Calculated properties

We ran DFT (PBEsol) on CaBi2 [Cmcm] and found that its V/N is 30 Å3/atom. As measured, it has a volume of 30.82 Å³/atom (diffraction).
We ran MS-PBEl on Mn2CoGa [F-43m] (+1.6% biaxial strain in the (111) plane) and found that its V/N is 13 Å3/atom.
We ran DFT (PBEsol) on Hf3 N2 Ti1 Zr4 [Fmmm, #69] and found that its V/N is 17 Å3/atom.
We ran PBEsol+D3 on BN [F-43m] (+1.2% uniaxial strain along [001]) and found that its V/N is 6 Å3/atom. When unstrained BN (F-43m) is measured, the volume is 5.91 Å³/atom (diffraction).
We ran SevenNet-0 (machine-learned potential) on Ba4As2HBr [R-3m] (+1.5% biaxial strain in the (0001) plane) and found that its V/N is 36 Å3/atom.
When Cu4 Ge1 S6 Sn1 [Cm, #8] is calculated with r2SCAN meta-GGA, the V/N is 19 Å3/atom.
We ran HSE06 hybrid DFT on N1 Sc2 [P63mc, #186] (under biaxial strain of +1.2% in the (11-20) plane) and found that its V/N is 16 Å3/atom.
When Ga1 Ir1 Rh1 Zn1 [F-43m, #216] (under biaxial strain of +1.5% in the (110) plane) is calculated with HSE06 hybrid DFT, the V/N is 14 Å3/atom.